DFT results

DFT-PBEsol predicts that an As-for-Te substitution (site 10 of 10) in Ge2Bi2Te5 (#1) (1/20 substitution) has a lattice constant a of 7.414 Å, a lattice constant b of 7.510 Å, a lattice constant c of 11.23 Å, a mean distance from the doped site to its 5 nearest neighbours of 2.877 Å and a change in volume per atom of -1.117 %.
DFT-HSE06 predicts that ordered AlP0.4As0.6 (#5) has a lattice constant a of 12.51 Å, a lattice constant b of 5.598 Å, a lattice constant c of 8.849 Å, a density of 3.193 g/cm³, a mean distance to the nearest neighbour of 2.401 Å and a β of the conventional cell of 135.0 °.
DFT-HSE06 gives ordered In0.2Ga0.8P0.4As0.6 (#119) a lattice constant a of 4.016 Å, a lattice constant c of 28.45 Å, a density of 4.925 g/cm³, a mean distance to the nearest neighbour of 2.441 Å and a shortest distance between two atoms of 2.397 Å.
DFT-r2SCAN predicts that a Ni-for-Ru substitution in Ru3Ir (#194) (1/18 substitution) has a lattice constant a of 5.409 Å, a lattice constant c of 4.280 Å, a mean distance from the doped site to its 12 nearest neighbours of 2.669 Å and a change in volume per atom of -0.713 %.
DFT-r2SCAN predicts that In2Ge (#225) has a lattice constant a of 6.828 Å, a density of 6.306 g/cm³, a mean distance to the nearest neighbour of 2.957 Å and a shortest distance between two atoms of 2.957 Å.
DFT-r2SCAN gives PtAu5 (#65) a lattice constant a of 4.172 Å, a lattice constant b of 12.05 Å, a lattice constant c of 4.085 Å, a density of 19.08 g/cm³, a mean distance to the nearest neighbour of 2.852 Å and a shortest distance between two atoms of 2.846 Å.
DFT-HSE06 predicts that RbK2TlCl4 (P2/m) has a lattice constant a of 7.904 Å, a lattice constant b of 4.567 Å and a lattice constant c of 7.935 Å.
DFT-PBEsol gives Co2Pt (I4/mmm) a lattice constant a of 2.631 Å and a lattice constant c of 10.52 Å.
DFT-r2SCAN predicts that a S-for-O substitution in α-PbO2 (1/16 substitution) has a lattice constant a of 5.078 Å, a lattice constant b of 6.106 Å, a lattice constant c of 5.556 Å, a mean distance from the doped site to its 3 nearest neighbours of 2.507 Å and a change in volume per atom of 4.688 %.
DFT-r2SCAN gives a La-for-Y substitution (site 2 of 4) in Y4CuSn8 (#25) (1/8 substitution) a lattice constant a of 4.347 Å, a lattice constant b of 4.418 Å, a lattice constant c of 17.41 Å, a mean distance from the doped site to its 10 nearest neighbours of 3.312 Å and a change in volume per atom of 1.696 %.
DFT-r2SCAN predicts that an Al-for-In substitution in KInO2 (#166) (1/7 substitution) has a lattice constant a of 3.258 Å, a lattice constant c of 18.28 Å, a mean distance from the doped site to its 6 nearest neighbours of 2.013 Å and a change in volume per atom of -3.276 %.
DFT-r2SCAN gives ZrNi4P2 (P42/mnm) a lattice constant a of 6.894 Å and a lattice constant c of 3.546 Å.
DFT-r2SCAN gives Cd6S2Se3Te (#157) a lattice constant a of 7.493 Å and a lattice constant c of 7.056 Å.
DFT-r2SCAN gives Ag12Sn3Sb (#42) (remark: doubtful: the k-mesh, or the interpolation on it, may be too coarse) a lattice constant a of 9.646 Å, a lattice constant b of 12.05 Å and a lattice constant c of 10.46 Å.
DFT-r2SCAN predicts that P substituting for Bi in Zr6Bi2As (P31m) (1 in 6) has a lattice constant a of 7.661 Å, a lattice constant c of 3.888 Å, a mean distance from the doped site to its 9 nearest neighbours of 2.862 Å and a change in volume per atom of -2.630 %.
DFT-r2SCAN predicts that a Br-for-O substitution in pyrite IrO2 (doped with 12.5% bromine) has a lattice constant a of 5.077 Å, a mean distance from the doped site to its 3 nearest neighbours of 2.271 Å and a change in volume per atom of 12.24 %.
DFT-HSE06 gives Pb6STe5 (#164) a lattice constant a of 4.542 Å, a lattice constant c of 22.26 Å, a density of 7.990 g/cm³, a mean distance to the nearest neighbour of 3.196 Å and a shortest distance between two atoms of 3.050 Å.
DFT-HSE06 gives RbScSe2O6 (#186) a lattice constant a of 5.609 Å and a lattice constant c of 12.70 Å. In the lab, it shows a = 5.593, c = 12.233 Å (298 K, diffraction).
r²SCAN+D3(BJ) gives ordered InTe0.25Se0.375S0.375 (#6) a lattice constant a of 6.972 Å, a lattice constant b of 4.045 Å and a lattice constant c of 17.17 Å.
DFT-PBEsol predicts that a Mo-for-Cr substitution in CaCr2B6 (#71) (1/6 substitution) has a lattice constant a of 3.035 Å, a lattice constant b of 6.612 Å, a lattice constant c of 8.285 Å, a mean distance from the doped site to its 10 nearest neighbours of 2.230 Å and a change in volume per atom of 2.540 %.
DFT-r2SCAN gives a W-for-Cd substitution in chalcopyrite CdSnAs2 (#122) (1/8 substitution) a lattice constant a of 6.109 Å, a lattice constant c of 12.10 Å, a mean distance from the doped site to its 4 nearest neighbours of 2.427 Å and a change in volume per atom of -0.607 %.
DFT-r2SCAN gives ordered In0.125Al0.875As0.875Sb0.125 (#8) a lattice constant a of 13.54 Å, a lattice constant b of 4.096 Å and a lattice constant c of 14.21 Å.
DFT-HSE06 predicts that orthorhombic SrSnO3 (Pnma) has a lattice constant a of 5.724 Å, a lattice constant b of 8.073 Å and a lattice constant c of 5.706 Å. Experiment gives SrSnO3 (Pnma) a = 4.03 Å (perovskite, on the paper's own axes).
DFT-r2SCAN gives MnSe (#38) a lattice constant a of 3.776 Å, a lattice constant b of 11.57 Å and a lattice constant c of 6.537 Å.
DFT-r2SCAN predicts that a Co-for-Pd substitution in MnFe5Pd2 (#65) (1/8 substitution) has a lattice constant a of 8.357 Å, a lattice constant b of 8.460 Å, a lattice constant c of 2.946 Å, a mean distance from the doped site to its 14 nearest neighbours of 2.701 Å and a change in volume per atom of -1.433 %.
DFT-r2SCAN predicts that Cl substituting for Te (site 1 of 6) in CdZn2Te3 (P3m1) (1 in 18) has a lattice constant a of 4.438 Å, a lattice constant c of 21.69 Å, a mean distance from the doped site to its 4 nearest neighbours of 2.688 Å and a change in volume per atom of 0.355 %.
DFT-HSE06 gives Hg2ZnS2Se (#8) a lattice constant a of 13.66 Å, a lattice constant b of 12.34 Å and a lattice constant c of 11.77 Å.
DFT-r2SCAN predicts that a Pt-for-Ni substitution in Li2NiCuO4 (#10) (1/4 substitution) has a lattice constant a of 5.033 Å, a lattice constant b of 2.808 Å, a lattice constant c of 5.084 Å, a mean distance from the doped site to its 6 nearest neighbours of 2.013 Å and a change in volume per atom of 3.495 %.
DFT-r2SCAN gives CsH2SI (#11) a lattice constant a of 5.586 Å, a lattice constant b of 10.64 Å and a lattice constant c of 5.885 Å.
DFT-r2SCAN gives a Mn-for-Ti substitution in TiNbGaAl (#47) (1/8 substitution) a lattice constant a of 3.919 Å, a lattice constant b of 4.002 Å, a lattice constant c of 4.068 Å, a mean distance from the doped site to its 12 nearest neighbours of 2.811 Å and a change in volume per atom of -0.307 %.
DFT-r2SCAN gives Ca2TiPt3Si4 (C222) a lattice constant a of 5.809 Å, a lattice constant b of 5.814 Å and a lattice constant c of 10.51 Å.
DFT-r2SCAN gives Ni substituting for Al (13-fold site) in LaIr2PdAl4 (R-3m) (1 in 16) a lattice constant a of 4.225 Å, a lattice constant c of 27.18 Å, a mean distance from the doped site to its 13 nearest neighbours of 2.766 Å and a change in volume per atom of -0.776 %.